Simulation summary

Task: estimate the AM05 result for AlN (Fm-3m) (-3.6% biaxial strain in the (001) plane, other dimensions held).
Answer: energy relative to the unstrained cell 47.92 meV/atom and mean in-plane stress, positive in tension -28.26 GPa

Q: What does mBEEF give for rhombohedral germanium telluride ((10$\bar{1}$0)-plane biaxial strain: -2.4%)?
A: The energy relative to the unstrained cell is 2.976 meV/atom and the mean in-plane stress, positive in tension is -1.351 GPa.

Task: estimate the PET-OMat-S (machine-learned potential) result for HfAuCuZn intermetallic (F$\bar{4}$3m, cubic).
Answer: energy of formation -0.3 eV per atom

Task: estimate the HSE result for ordered Mg$_{0.4}$Cd$_{0.2}$Zn$_{0.4}$Te (I$\bar{4}$m2, tetragonal).
Answer: volume 32 Å³ per atom

Q: What does GGA-PBEsol give for ordered Sc$_{0.4}$In$_{0.4}$Ga$_{0.2}$N (R3m, rhombohedral) (remark: doubtful)?
A: The mean lattice thermal conductivity at 300 K is 4.930 W/(m K), the lattice thermal conductivity along the c axis at 300 K is 3.422 W/(m K) and the mean lattice thermal conductivity at 300 K with a single isotope of each element is 4.937 W/(m K).

Q: What does r²SCAN give for Sc$_{2}$ZnAl intermetallic (P4/mmm, tetragonal) ((110)-plane biaxial strain: +1%)?
A: The strain normal to the (110) plane is -0.406 %.

Q: What does HSE give for TaAuAl intermetallic (P6$_{3}$/mmc, hexagonal)?
A: The density of states within about 0.2 eV of the Fermi level is 0.332 states/eV per atom, the shear modulus (Hill average) is 82.53 GPa, the Young's modulus (Hill average) is 215.2 GPa, the elastic constant C11 is 300.4 GPa, the elastic constant C12 is 147.7 GPa and the elastic constant C13 is 114.6 GPa.

Task: estimate the r²SCAN result for Zr2VN3 (Immm).
Answer: net moment 0.4 μB per atom

Q: What does rVV10 give for Sn$_{3}$TiS$_{2}$Se$_{3}$ (P3m1, trigonal)?
A: The lowest optical phonon at the zone centre (negative if imaginary) is 18.36 cm⁻¹.

Q: What does OFR2 give for V5Cr (P4/mmm)?
A: The calculated band gap is 0.0 eV.

Q: What does BLYP give for Cu$_{6}$AsN (Fm$\bar{3}$m, cubic)?
A: The mean electron mass is 0.35 electron masses.

Q: What does PET-OMat-S (machine-learned potential) give for HfTiSi (hafnium titanium silicide) (P4/nmm, tetragonal)?
A: The bulk modulus is 133 GPa.

Task: estimate the HSE result for Ag$_{5}$Pt intermetallic (Pmmm, orthorhombic).
Answer: density of states within about 0.2 eV of the Fermi level 0.223 states/eV per atom

Task: estimate the r²SCAN result for CaZnSn intermetallic (C2/m, monoclinic).
Answer: resistivity at 300 K 50 μΩ cm

Q: What does PET-OMAD-S (machine-learned potential) give for SrAu2Te2 (I4/mmm)?
A: The volume is 26 Å³ per atom.

As measured, CoPt (P4/mmm) has a = 2.691, c = 3.684 Å (diffraction). As measured, CoPt (phase not stated) has a density of 15.7 g/cm³ (X-ray density).
Task: estimate the r²SCAN result for L10 CoPt.
Answer: lattice constant a 2.674 Å, lattice constant c 3.731 Å, density 15.81 g/cm³, mean distance to the nearest neighbour 2.656 Å, shortest distance from Pt to its first shell of neighbours 2.656 Å and longest distance from Pt to its first shell of neighbours 2.674 Å

Q: What does rSCAN give for Li7O2Cl3 (I4/mmm) (at 1.5 GPa)?
A: The volume is 12 Å³ per atom.

Task: estimate the LDA result for NbIrZn intermetallic (P$\bar{6}$m2, hexagonal).
Answer: density of states within about 0.2 eV of the Fermi level 0.653 states/eV per atom and mean Fermi velocity 4.527 10⁵ m/s

Task: estimate the OFR2 result for VSnS$_{2}$Se$_{2}$ (P$\bar{3}$m1, trigonal) ((0001)-plane biaxial strain: +1%).
Answer: calculated band gap 0.0 eV

Task: estimate the r²SCAN result for SrMgCu$_{2}$Ag$_{2}$ intermetallic (P$\bar{3}$m1, trigonal) (at the lattice parameters of SrMgCu$_{2}$Zn$_{2}$).
Answer: lowest optical phonon at the zone centre (negative if imaginary) 59.69 cm⁻¹

Task: estimate the PET-OMAD-S (machine-learned potential) result for Na$_{2}$MgGeTe$_{4}$ (I$\bar{4}$2m, tetragonal).
Answer: elastic constant C44 7.78 GPa and Poisson's ratio (Hill average) 0.330

Task: estimate the MGGAC result for Fr2RbK3H6 (Cm) (remark: doubtful).
Answer: mean electron mass 0.54 electron masses

Task: estimate the PET-OMAD-S (machine-learned potential) result for V$_{6}$PdSi (vanadium palladium silicide) (Pm$\bar{3}$, cubic).
Answer: bulk modulus 196 GPa

Task: estimate the r²SCAN result for ZnCuGaAl intermetallic (Cmme, orthorhombic).
Answer: volume 14 Å³ per atom